10^19.8 cm⁻³ Ga-doped germanium grown at a temperature of 900 °C by HSE with exchange set by host (25% Si, 33% Ge) => log10 of the holes per cm³ 19.80, acceptor level 0.00983 eV
ZrTiN2Br2 (P2/c) by r²SCAN+rVV10 => magnetic moment 0.0 μB per atom
C incorporated into GaN by VASP (PBE) => level above the valence edge 0.4524 eV, log10 of the hole capture coefficient -5.49 cm³/s, DLTS peak temperature 198 K, luminescence energy 2.65 eV
Au4Mg (I4/m), (121) slab by DFT (r2SCAN) => work function 4.7 eV
K2NiF4-type MnSr2O4 by r²SCAN+U => density 5.45 g/cm³, energy above competing phases -6 meV/atom
Sc3Ni4Sn3 (P3m1) by DFT (r2SCAN) => volume 17 Å³ per atom
ZnBaGe (P-6m2), spin-unpolarized by DFT-PBE => volume 28 Å³ per atom; vs experiment: ZnBaGe (P63/mmc): volume = 27.68 Å³/atom (diffraction)
Pt5TiP (P4/mmm) by DFT (r2SCAN) => formation energy -0.7 eV per atom